According to B3LYP, Y2Fe14B (P4_2/mnm, No. 136) has an atomic volume of 14.3 Å³/atom. As measured, Y2Fe14B (P42/mnm) has a volume of 13.54 Å³/atom (diffraction).